Calculated properties

TaIr [P4/nmm] / SCAN+rVV10 / volume per atom 16.0 A^3/atom [experiment: TaIr (Pmma): volume = 15.47 Å³/atom (diffraction)]
Y4HfZr3O14 [R-3m] / PET-OMat-S (machine-learned potential) / volume per atom 13.3 A^3/atom
rock salt InAs, under an applied pressure of 3 GPa / LAK / volume per atom 23.2 A^3/atom [experiment: InAs (F-43m) at ambient pressure: volume = 27.79 Å³/atom (diffraction)]
C12H4I4O2S4 [P-1] / rVV10 / volume per atom 16.7 A^3/atom [experiment: volume = 17.76 Å³/atom (300 K, diffraction)]
Sr4IrAg3 [R-3m] / HISS / volume per atom 28.6 A^3/atom
C4H12Br2CuN20 [P4nc] / HSE06+D3(BJ) / volume per atom 10.7 A^3/atom
La3Au2 [I4/mmm] / HISS / volume per atom 30.5 A^3/atom
MgScHf [I4mm] / DFT-PBEsol / volume per atom 22.2 A^3/atom
SrCu2O4 [I4_1/a] / SCAN+rVV10 / volume per atom 11.9 A^3/atom
C2H6Mg [P2_1/c] / r2SCAN+D3(BJ) / volume per atom 8.3 A^3/atom
SnCd4Se4Te [R3m] / rev-vdW-DF2 / volume per atom 24.8 A^3/atom
AgScInAl [Pmmm] / SCAN+rVV10 / volume per atom 18.9 A^3/atom
MgCdSe2 [P-3m1] / DFT-PBEsol / volume per atom 21.5 A^3/atom
Sr2Ni3O5 [Cmmm] / PET-OMat-S (machine-learned potential) / volume per atom 13.4 A^3/atom
V4ZrS10 [P-3m1] / r2SCAN+rVV10 / volume per atom 18.6 A^3/atom
KLiCdSe2 [C2/m] / DFT-PBEsol / volume per atom 27.3 A^3/atom
NiAg2CuIn2 [P3m1], under biaxial strain of -3% in the (0001) plane / MACE-MPA-0 (machine-learned potential) / volume per atom 16.6 A^3/atom
Sn6GeSi5 [P3m1] / PET-MAD-S 1.6 (machine-learned potential) / volume per atom 27.6 A^3/atom
C4F4S3 [P-1] / PBEsol+D3(BJ) / volume per atom 14.5 A^3/atom
TiMoPd4 [C2/m] / MACE-MPA-0 (machine-learned potential) / volume per atom 15.3 A^3/atom
Zr3PtS6Se2 [P3m1] / r2SCAN+D3(BJ) / volume per atom 22.7 A^3/atom
Hf2Pt2Se5Te3 [Pm] / rev-vdW-DF2 / volume per atom 24.7 A^3/atom
Pb2Hg2ZnSe5 [I-4m2] / DFT-r2SCAN / volume per atom 31.8 A^3/atom
LaCsSe2 [R-3m] / DFT-HSE06 / volume per atom 36.4 A^3/atom
SnCl2F [I4/mmm] / PET-MAD-S 1.6 (machine-learned potential) / volume per atom 30.2 A^3/atom
Zr6MnAu [Pmmm] / DFT-r2SCAN / volume per atom 20.6 A^3/atom
C2H8ClN5O [P-1], at 6 GPa / r2SCAN+D3(BJ) (remark: doubtful: the cell isn't fully relaxed) / volume per atom 7.7 A^3/atom [experiment: C2H8ClN5O (P-1) at ambient pressure: volume = 9.67 Å³/atom (120 K, diffraction)]
Heusler UNi2In, under biaxial strain of +2.4% in the (001) plane / r2SCAN+rVV10 / volume per atom 16.8 A^3/atom
MnZn2InN [P4/mmm] / MACE-MPA-0 (machine-learned potential) / volume per atom 14.9 A^3/atom
PdGaF6 [P-1] / PET-MAD-S 1.6 (machine-learned potential) / volume per atom 12.1 A^3/atom
Cs2ZnCdAs2 [P-4m2] / DFT-HSE06 / volume per atom 30.9 A^3/atom
Cs2Rh2NiS4 [Cmme] / DFT-PBEsol / volume per atom 24.3 A^3/atom